DFT results

[PET-OMat-S (machine-learned potential)] tetragonal MgZnSn₂As₄ (No. 82), -1% biaxial strain parallel to (100): volume = 27.2 Å³ per atom
[HSE06+D3(BJ)] monoclinic Sn₃S₅Se (No. 8): formation energy = -0.59 eV atom⁻¹
[PBEsol] In8SnPb (C2/m), -2.4% biaxial strain in the (010) plane (remark: doubtful: the k-mesh, or the interpolation on it, may be too coarse): ΔE vs. the undeformed cell = 4.083 meV atom⁻¹
[r2SCAN+rVV10+SOC] 2H-molybdenum ditelluride: volume = 25.7 Å³ per atom; vs expt.: volume = 24.96 Å³/atom (diffraction)
[LDA+U] cubic Mg₆TiO₈ (No. 225) (remark: doubtful): electron effective mass = 2.76 m₀
[PET-MAD-S 1.6 (machine-learned potential)] tetragonal Mg₂SnGeAs₄ (No. 82): lowest zone-center optical phonon frequency (negative if imaginary) = 74.97 cm^-1
[PBEsol] orthorhombic YPdZn (No. 63): formation energy = -0.73 eV atom⁻¹
[HSE06] orthorhombic As₄Se₃O₄ (No. 38): average DOS within approximately ±0.4 eV of the Fermi level = 0.048 states/eV per atom
[HSE06] Sr2PtNi3 (R-3m), on the lattice of Sr2PtPd3: calculated electronic band gap = 0.00 eV
[HSE06] La2Zn3InAl4 (Amm2): average DOS within approximately ±0.2 eV of the Fermi level = 0.215 states/eV per atom
[r2SCAN] cubic Rb₂NaBaF₆ (No. 225): formation energy = -2.86 eV atom⁻¹
[MS1] orthorhombic Na₂SnBr₄ (No. 65): electron effective mass = 0.61 m₀